Computed values

1. Y<sub>2</sub>Sc<sub>5</sub>AlN<sub>8</sub> [C2/m, #12], C<sub>N</sub> defect (next to 4 Sc and 2 Y), 1 of 16 replaced: r²SCAN+D3(BJ) calculated widest gap in the density of states around E<sub>F</sub> 0.221 eV, calculated gap between the highest occupied and lowest unoccupied levels 0.221 eV
2. Ti<sub>2</sub>CrZn [P4/mmm, #123]: TM density of states within about 0.2 eV of the Fermi energy 0.979 states/eV per atom, mean magnitude of the group velocity on the Fermi surface 2.721 10⁵ m/s
3. IrPd<sub>2</sub>AgO<sub>6</sub> [R3, #146]: HISS+SOC (remark: doubtful) calculated band gap 0.8 eV
4. Cd<sub>3</sub>Hg<sub>4</sub>ZnS<sub>8</sub> [Pm, #6], v<sub>S</sub><sup>0</sup> defect (site 4 of 8), 32 atoms per supercell, pure elements as reference: r²SCAN energy of formation 1.6 eV
5. Pt4In [Imma], (001) surface, 13.9 Å film: HISS work function Φ 4.5 eV
6. CsRbMg<sub>2</sub>Sb<sub>2</sub> [P4mm, #99]: DD-RSH-CAM calculated widest gap in the density of states around E<sub>F</sub> 1.748 eV, calculated gap between the highest occupied and lowest unoccupied levels 1.748 eV
7. BeZn<sub>2</sub>SeTe<sub>2</sub> [P3m1, #156]: BEEF-vdW hole conductivity effective mass (directional harmonic mean) 0.255 m_e
8. Rh<sub>4</sub>Co [I4/mmm, #139]: MS-B86bl density of states within about 0.4 eV of the Fermi energy 1.202 states/eV per atom, degree of spin polarisation around E<sub>F</sub> -5.02 %, largest on-site spin moment 1.967 μB
9. Ba3CaRu2O8Cl [C2/m], close pair: r²SCAN lattice parameter a 10.36 angstrom, b lattice parameter 5.937 angstrom, unit-cell edge length c 14.75 angstrom, minimum distance between the two chlorine atoms 3.001 angstrom
10. CoVO<sub>4</sub> [C2/m, #12], Hf<sub>V</sub> defect, 1 of 6 replaced: MS-B86bl total magnetization of the cell 1 μB, largest on-site spin moment 0.681 μB
11. YAgSSe [P21], P substituting for Se, 1 in 8: GGA-PBEsol ΔE<sub>sub</sub> 2.0 eV
12. HfZr<sub>6</sub>N<sub>7</sub> [C2/m, #12]: r²SCAN density of states within about 0.4 eV of the Fermi energy 0.304 states/eV per atom
13. Li<sub>3</sub>TaSSe<sub>3</sub> [R3m, #160], F<sub>i</sub><sup>0</sup> defect, 32-site supercell: HSE calculated widest gap in the density of states around E<sub>F</sub> 2.815 eV, calculated gap between the highest occupied and lowest unoccupied levels 0.501 eV, total magnetization of the cell 1 μB, largest on-site spin moment 0.272 μB
14. VSe2, sheet: r²SCAN largest on-site spin moment 1.125 μB
15. Hf<sub>5</sub>Co<sub>4</sub>Zn (110) [P4/mmm, #123], 4.4 Å slab: GGA-PBEsol surface energy σ 1.8 J/m²
16. TaSn<sub>2</sub>S<sub>3</sub>TeSe<sub>2</sub> [Cm, #8]: PET-OMAD-S (machine-learned potential) (remark: doubtful: it includes the strain energy of another functional's geometry) ΔH<sub>f</sub> -0.5 eV atom⁻¹
17. BaSrSn<sub>2</sub>Se<sub>4</sub> [P2/m, #10], Bi<sub>Sn</sub> defect (site 1 of 2), 1 of 8 replaced: GGA-PBEsol ΔE<sub>sub</sub> 1.0 eV
18. Sc<sub>2</sub>ZrAl<sub>6</sub> [P6/mmm, #191], Al<sub>Sc</sub><sup>0</sup> defect, 54 atoms per supercell, pure elements as reference: r²SCAN energy of formation 2.0 eV
19. Al4NiIrRu4(110) surface [P4mm, #99], slab thickness = 8.3 Å: GGA-PBEsol calculated band gap 0.0 eV
20. BaO [P4<sub>2</sub>/mnm, #136], La<sub>Ba</sub> defect, 1 of 16 replaced: HSE calculated widest gap in the density of states around E<sub>F</sub> 2.597 eV, calculated gap between the highest occupied and lowest unoccupied levels 0.000 eV [measured: undoped BaO (Fm-3m): band gap = 3.95 eV]
21. TaNb<sub>2</sub>Ge<sub>2</sub> [P4/mbm, #127]: GGA-PBEsol mean atomic volume 16 A^3/atom
22. IrIn<sub>2</sub> (110) [Fm-3m, #225], 6.7 Å slab: v2-sregTM work function Φ 4.4 eV
23. YTaN2O [Ima2]: GGA-PBEsol ΔH<sub>f</sub> -2.1 eV atom⁻¹
24. SrCaSi [F-43m, #216], v<sub>Si</sub><sup>0</sup> defect, 24-site supercell: r²SCAN calculated gap between the highest occupied and lowest unoccupied levels 0.000 eV
25. InAl<sub>2</sub>P<sub>3</sub> [P3m1, #156], v<sub>P</sub><sup>0</sup> defect (site 4 of 6), 48-site supercell: r²SCAN+D3(BJ) (remark: doubtful: the moment doesn't fit the electron count, so bands are partly filled on this k-mesh) calculated gap between the highest occupied and lowest unoccupied levels 0.000 eV
26. InGaSSe [P2/m, #10]: EV93 effective mass of electrons 0.35 m_e
27. La<sub>4</sub>B<sub>2</sub>O<sub>3</sub>N<sub>2</sub> [Cm, #8]: GGA-PBEsol density of states within about 0.4 eV of the Fermi energy 0.325 states/eV per atom, energy of mixing ΔE<sub>mix</sub> (reference states: La<sub>4</sub>B<sub>2</sub>N<sub>5</sub> and La<sub>4</sub>B<sub>2</sub>O<sub>5</sub>, both in space group C2/m) -80.14 meV per atom
28. CaLa<sub>2</sub>ThN<sub>4</sub> [I4/mmm, #139]: PET-OMat-S (machine-learned potential) mean atomic volume 18 A^3/atom
29. HfAu5Zn4 [P4/mmm], (110) surface, 6.6 Å film: r²SCAN avg. NN distance r<sub>NN</sub> 2.719 angstrom, z<sub>max</sub> − z<sub>min</sub> of the slab's atomic positions 4.851 angstrom, minimum atomic pair distance r<sub>min</sub> 2.647 angstrom
30. Ni<sub>7</sub>GaAs<sub>2</sub> (100) [I4/mmm, #139], 3.6 Å slab: r²SCAN avg. NN distance r<sub>NN</sub> 2.274 angstrom, minimum atomic pair distance r<sub>min</sub> 2.229 angstrom
31. HfTaC2 [R-3m], neutral Ta vacancy, 28-atom cell, from the pure elements: GGA-PBEsol energy of formation 6.7 eV
32. FePt<sub>2</sub>Ni<sub>6</sub> (100) [C2/m, #12], 7.7 Å slab: optPBE-vdW calculated band gap 0.0 eV